Cr1 Cu5 in P4/mmm
functional: MACE-MPA-0 (machine-learned potential)
remark: not the ground state
Voigt–Reuss–Hill shear modulus: 36.68 GPa
Young's modulus E in the Hill approximation: 100.3 GPa
c$_{11}$: 205.3 GPa
c$_{12}$: 50.00 GPa
c$_{13}$: 110.0 GPa
c$_{33}$: 195.1 GPa

Na2CaGe in Fm-3m
functional: vdW-DF-C09
formation energy: -0.2 eV per atom

bcc Nb, -0.8% isotropic strain within the (110) plane
functional: r²SCAN
density of electronic states g(E) within roughly 0.2 eV on either side of the Fermi level: 1.471 states/eV per atom
avg. Fermi velocity v$_F$: 5.778 10⁵ m/s
strain-induced change in total energy: 0.788 meV atom⁻¹
average in-plane stress (tensile positive): -1.138 GPa

Al2 B1 N4 Sc1 in R3m
functional: PBEsol
hole eff. mass (directional harmonic avg.): 0.744 m_e

α-Ti in P63/mmc, +0.5% biaxial strain in the (11-20) plane
functional: r²SCAN
volume per atom: 17 Å3/atom
experiment: unstrained Ti (P63/mmc): volume 17.66 Å³/atom (diffraction)

PdCu in Pnma
functional: r²SCAN
formation energy: -0.1 eV per atom
experiment: PdCu (Pm-3m): formation enthalpy -25.3 kJ/mol

Cr1 Pd5 Te1 in P4/mmm, pressure: 16 GPa
functional: PBEsol
volume per atom: 15 Å3/atom

Al1 Pd2 Ta1 in P6$_3$/mmc
functional: r²SCAN
density: 10.91 g/cm3
average nearest-neighbor distance ⟨d$_{NN}$⟩: 2.603 Å
a-axis lattice constant: 4.243 Å
c-axis length: 8.218 Å
average Ta-site bond length (8 nearest neighbors): 2.787 Å

Ge1 Sn1 Te2 in P4/mmm
functional: r²SCAN
density: 6.276 g/cm3
average nearest-neighbor distance ⟨d$_{NN}$⟩: 3.089 Å
a-axis lattice constant: 4.373 Å
c-axis length: 6.179 Å
average Ge-site bond length (6 nearest neighbors): 3.091 Å

Au3 Cu1 La4 in Pmm2
functional: PBEsol
volume per atom: 26 Å3/atom

Li2 Pd1 S2 in Cmc2$_1$
functional: HSE06
calculated smallest valence-to-conduction band gap at the same k-point: 2.477 eV

Al4 As3 In3 P4 in R3m
functional: r²SCAN
hole eff. mass (directional harmonic avg.): 0.265 m_e

Ge4 Ir1 Pd2 in P$\bar{1}$, +1% axial strain in the [001] direction
functional: PBEsol
remark: doubtful: it relaxed to a cell whose proportions differ from the given one's by over 8%
volume per atom: 16 Å3/atom

Cd1 Co6 Hf4 Mg3 in Pm
functional: HSE06
volume per atom: 16 Å3/atom

C1 P2 Sc4 in I4/mmm
functional: r²SCAN
bulk modulus B$_0$: 105 GPa

K1 Na1 O6 Ta2 in Amm2
functional: r²SCAN
calculated smallest valence-to-conduction band gap at the same k-point: 2.836 eV

Cu3 Ti1 Zr2 in P4/mmm
functional: r²SCAN+rVV10
volume per atom: 16 Å3/atom

Al1 Ir6 Zn5 in Immm, +2% axial strain in the [100] direction
functional: r²SCAN
a-axis lattice constant: 4.325 Å
unit-cell edge length b: 5.949 Å
c-axis length: 12.71 Å
density: 15.31 g/cm3
average nearest-neighbor distance ⟨d$_{NN}$⟩: 2.581 Å
shortest bond length from Ir to its first coordination sphere: 2.565 Å

2H-NbSe$_2$, +3% axial strain in the [1$\bar{1}$00] direction
functional: r²SCAN+D3(BJ)
average strain perpendicular to the loading direction: -0.717 %

C5 Nb1 Zr5 in C2/m, +0.75% axial strain in the [001] direction
functional: HSEsol
calculated energy band gap: 0.0 eV

Co1 Ni1 Ta1 in Cmcm
functional: HISS
volume per atom: 13 Å3/atom

InBSbAs in Pmm2
functional: r²SCAN
density of electronic states g(E) within roughly 0.4 eV on either side of the Fermi level: 0.150 states/eV per atom

Mo2 S7 Ta2 Te1 in P3m1
functional: r²SCAN+D3(BJ)
formation energy: -1.0 eV per atom

SnTaNbTe6 in Cm
functional: r²SCAN+rVV10
formation energy: -0.3 eV per atom